DFT results

GGA-PBEsol run on Co₈Ta₂TiW (P4̄m2) finished: formation energy = -0.22 eV per atom
vdW-DF3-opt1 run on CN₃Ti₂V₂ (Cmmm) finished: calculated band gap = 0.00 eV
GGA-PBEsol run on As₃In₄PRb₄ (P1) finished: electron effective mass = 0.19 electron masses
HSE06 run on Ga₅MgPt₄ (Cm), +2% uniaxial strain along [001], other dimensions held finished: calculated band gap = 0.00 eV
GGA-PBEsol run on AgCdInSe₄Si (I4̄) finished: volume = 28.0 Å³ per atom
PET-OMat-S (machine-learned potential) run on As₂TeZr₂ (Immm) (remark: without LO-TO splitting) finished: highest zone-center phonon = 227 cm⁻¹
GGA-PBEsol run on D019 Fe3Ga (P63/mmc), -1% uniaxial strain along [0001] finished: density of states within about 0.2 eV of the Fermi level = 0.774 states/eV per atom, spin polarisation near the Fermi level = 15.15 %, largest spin moment on one atom = 2.110 μB, magnetocrystalline anisotropy (positive for an easy axis) = -0.163 meV/atom, magnetocrystalline anisotropy per volume (positive for an easy axis) = -2.278 MJ/m³, orbital moment of the most magnetic element = 0.049 μB; vs measured: unstrained Fe3Ga (Fm-3m): ordered moment = 1.7 μB (for Fe)
r2SCAN+D3(BJ) run on In₃Pd₂Y₃ (P6̄2m), -2.4% biaxial strain in the (0001) plane finished: volume = 22.6 Å³ per atom
rev-vdW-DF2 run on Ga6Al2Se5S3 (P3m1), +3% biaxial strain in the (0001) plane finished: electron effective mass = 0.12 electron masses
HSE06 run on CF-type Al₂CaO₄, +3% biaxial strain in the (001) plane, other dimensions held finished: calculated smallest direct gap = 6.778 eV
mTASK run on W2Mo2Se3Te5 (Cm), at 8 GPa (remark: doubtful) finished: electron effective mass = 0.41 electron masses
GGA-PBEsol run on AuZn₅ (Amm2) (remark: doubtful: two programs disagree under PBEsol) finished: refractive index at 193 nm = 0.496
HSE06+D3 run on C3H5NS2 (P-1), at 3 GPa finished: lattice constant a = 5.149 Å, lattice constant b = 6.106 Å, lattice constant c = 7.273 Å, density = 1.859 g/cm³, mean distance to the nearest neighbour = 1.208 Å, shortest distance from S to its first shell of neighbours = 1.662 Å; vs measured: C3H5NS2 (P-1): a = 5.484, b = 6.5, c = 7.676 Å (single crystal, 150 K, single-crystal diffraction, on the paper's own axes)
GGA-PBEsol run on AgGdMg₂ (I4/mmm), at 3 GPa finished: change in volume = -5.014 %
GLLB-SC run on cubic O₃SnSr, +3% biaxial strain in the (111) plane finished: calculated band gap = 2.92 eV; vs measured: O3SnSr (Pnma): optical gap = 3.88 eV (298 K, direct allowed transition, undoped, UV-visible absorption)
PBEsol+DMFT run on Au₃NiPt₃Sn (Amm2) finished: largest lasting moment of a d shell in the paramagnet = 0.875 μB, largest instantaneous moment of a d shell = 1.044 μB
HSE06 run on LiZnBN2 (I-4m2) finished: calculated band gap = 3.26 eV
LDA run on Al₅CdIr₆ (Cmmm) (remark: doubtful: it includes the strain energy of another functional's geometry) finished: formation energy = -0.74 eV per atom
rev-vdW-DF2 run on HfPtSe₈Sn₂ (P3m1) finished: calculated band gap = 0.00 eV
GGA-PBEsol run on Ru2IrO6 (P-3m1), -1.6% biaxial strain in the (0001) plane finished: density of states within about 0.2 eV of the Fermi level = 0.387 states/eV per atom, energy relative to the unstrained cell = 4.951 meV/atom, mean in-plane stress, positive in tension = -4.685 GPa
optPBE-vdW run on In3Cu2Co2Sb3 (P3m1) finished: density of states within about 0.2 eV of the Fermi level = 0.549 states/eV per atom
r²SCAN run on AlBaFTe₂ (P4/mmm), on the lattice of BaScTe2F finished: bulk modulus = 35 GPa
HSE06+BSE run on AsBe₂N₃ (Cmc2₁), on the lattice of Be2PN3 finished: refractive index at 589 nm with excitons = 2.214
PET-OMat-S (machine-learned potential) run on Ga₃NiZr₂ (R3̄m) finished: shear modulus (Hill average) = 74.25 GPa, Young's modulus (Hill average) = 185.0 GPa, elastic constant C11 = 211.4 GPa, elastic constant C12 = 68.29 GPa, elastic constant C13 = 73.84 GPa, elastic constant C33 = 238.8 GPa
LDA run on KCNS (Pbcm), +3% uniaxial strain along [100] finished: electron effective mass = 0.81 electron masses
HSE06 run on Ba4Bi2S (I4/mmm) finished: density = 5.305 g/cm³, mean distance to the nearest neighbour = 3.181 Å, lattice constant a = 5.827 Å, lattice constant c = 18.43 Å, mean distance from the S site to its 5 nearest neighbours = 2.985 Å
MN12-L run on Hf4PtPd (P4/mmm) finished: calculated band gap = 0.00 eV
GGA-PBEsol run on NiPbTi (F4̄3m), on the lattice of TiPtPb finished: bulk modulus = 59 GPa
r2SCAN-L run on θ-Al₂Cu finished: volume = 14.4 Å³ per atom; vs measured: volume = 14.96 Å³/atom (diffraction)
PET-OMat-S (machine-learned potential) run on Ni₆Ta₇ (R3̄m) finished: formation energy = -0.27 eV per atom
GLLB-SC run on BrI₃Na₂Sn (I4mm), at 1.5 GPa finished: hole mass (harmonic mean over directions) = 0.099 m_e
GGA-PBEsol run on ordered K₀.₅Na₂.₅As (Immm) (remark: without LO-TO splitting) finished: highest zone-center phonon = 238 cm⁻¹